Computed values

AsClSe (P3m1, no. 156), under an applied pressure of 4 GPa | HSE06+D3 | minimum optical phonon frequency ω_min at the Γ point (imaginary modes negative): 112.4 cm-1
BiCo2K3O6 (C2/m, no. 12) | PBEsol (remark: not the ground state) | theoretical bandgap energy: 0.00 eV
Pd4Ti (I4/m, no. 87) | PET-MAD-S 1.6 (machine-learned potential) | formation enthalpy: -0.53 eV atom⁻¹
Al2CaO4 (P2_1/m, no. 11), uniaxial strain ∥ [100]: -2.4% | r²SCAN | energy relative to the unstrained structure: 7.882 meV/atom | σ_uniaxial (tensile > 0): -10.34 GPa
Ca2Pt3Rh (R-3m, no. 166) | PET-OMat-S (machine-learned potential) | cell volume per atom: 18.7 A^3/atom
AgRh2Sc3 (P4/mmm, no. 123) | rev-vdW-DF2 | cell volume per atom: 17.6 A^3/atom
Ga2TeSe (R3m) | PBEsol+D3 | formation enthalpy: -0.42 eV atom⁻¹
As2Li3Sc (P-3m1, no. 164) | PBEsol | minimum optical phonon frequency ω_min at the Γ point (imaginary modes negative): 133.0 cm-1
AlAs4BGaIn (I-4, no. 82) | TASK | theoretical bandgap energy: 1.78 eV
CuAgZnSiSe4 (I-4) | sX-LDA | cell volume per atom: 22.3 A^3/atom
TiNiCo5 (P4/mmm) | PET-OMat-S (machine-learned potential) | incompressibility: 160 GPa
GaAl7Sb8 (P3m1) | HSE06 | theoretical bandgap energy: 1.23 eV
ordered KBa0.5Sr0.5I3 (C2/m, no. 12) | PET-OMat-S (machine-learned potential) | polycrystalline transverse sound velocity: 1.087 km s⁻¹ | θD from the mean sound velocity: 99.70 K
MoO6RbTe (P312, no. 149) | r²SCAN-L | cell volume per atom: 16.8 A^3/atom
O2Si (Ama2, no. 40) | r²SCAN | incompressibility: 26 GPa [experiment: O2Si (rutile-type (stishovite), P42/mnm): bulk modulus = 302 GPa (ultrasonic interferometry)]
K2Li2Te4Ti (C222, no. 21) | PBEsol | theoretical direct band gap: 0.929 eV